Simulation summary

compound  space group  case  functional  remark  volume [Å³ per atom]  measured
rhombohedral BaTiO$_3$  -  +0.75% uniaxial strain along [11-20]  SevenNet-l3i5 (machine-learned potential)  -  13.6  unstrained BaTiO3 (R3m): volume 12.85 Å³/atom (diffraction)
LuOF  P21/c  -  r²SCAN+SOC  -  13.3  -
monoclinic Na$_2$LaBiS$_4$  No. 10  -  r²SCAN+D4  -  24.4  -
tetragonal Co$_2$PdPt$_5$  No. 139  +1.2% uniaxial strain along [001]  EAM (force field)  -  13.9  -
triclinic Cu$_2$ZnGeSe$_2$STe  No. 1  -  r2SCAN  -  22.2  -
tetragonal SrAg$_2$S$_2$  No. 139  -  LDA  -  19.7  -
tetragonal MgHg$_4$Se$_2$Te$_3$  No. 119  -  r²SCAN+rVV10  -  32.1  -
tetragonal K$_2$Na$_2$STe  No. 99  -  PET-OMat-S (machine-learned potential)  -  31.1  -
triclinic In$_2$AlGa$_3$As$_6$  No. 1  -  PBEsol  -  24.4  -
hexagonal Zr$_4$C$_2$SbS  No. 187  -  SevenNet-0 (machine-learned potential)  -  17.0  -
stannite Cu$_2$CdSnSe$_4$  No. 121  +1.5% uniaxial strain along [001]  HSEsol  -  24.0  unstrained Cu2CdSnSe4 (I-42m): volume 24.26 Å³/atom (diffraction)
CsLaS2  R-3m  -  r2SCAN  -  32.9  -
tetragonal TaAgAl  No. 107  -  r²SCAN+D3(BJ)  -  16.3  -
monoclinic CaNi$_3$ZnAl  No. 10  -  PBEsol  -  14.5  -
monoclinic Ti$_2$SnPtSe$_8$  No. 10  -  vdW-DF  -  25.9  -
hexagonal Ru$_2$Ir  No. 187  -  optB88-vdW  -  14.1  -
triclinic CaHfSe$_3$  No. 2  -  r2SCAN  -  27.3  -
RbKPb2Sb2  P4mm  -  PBEsol  -  38.9  -
tetragonal Zr$_2$PdAs$_3$  No. 115  -  PBEsol  -  18.3  -
cubic Cu  No. 225  +1.5% biaxial strain in the (110) plane  PBEsol  -  11.5  unstrained Cu (Fm-3m): volume 11.60 Å³/atom (diffraction)
cubic Ti$_2$WNi  No. 225  -  MS-B86bl  -  14.5  -
MnCo2Ge  Fm-3m  at 2.5 GPa  r2SCAN  -  11.4  -
tetragonal ZrIrCuZn  No. 119  -  PET-OMat-S (machine-learned potential)  -  15.6  -
orthorhombic LaYNiCu  No. 38  -  PBEsol  -  21.4  -
orthorhombic AgAl$_5$  No. 47  -  MS-B86bl  -  16.6  -
orthorhombic In$_2$Al$_2$N$_3$As  No. 35  -  HSE12  -  15.2  -
Nb2PdNiZn2In2  P-4m2  -  MACE-MPA-0 (machine-learned potential)  doubtful: it relaxed to a cell whose proportions differ from the given one's by over 8%  16.7  -
tetragonal Y$_2$ZrP$_3$  No. 139  -  PBEsol  -  20.4  -
monoclinic K$_2$NaH$_2$F  No. 8  -1.2% biaxial strain in the (001) plane  r2SCAN  -  18.1  -
orthorhombic MgCdCu$_4$O$_6$  No. 25  -  r2SCAN  -  10.8  -
trigonal Sb$_2$S$_3$  No. 164  -  r²SCAN+rVV10  -  24.6  Sb2S3 (Pnma): volume 24.36 Å³/atom (diffraction)
monoclinic Cs$_2$Ac$_2$SeS$_3$  No. 6  +0.8% uniaxial strain along [100]  PET-MAD-S 1.6 (machine-learned potential)  -  35.4  -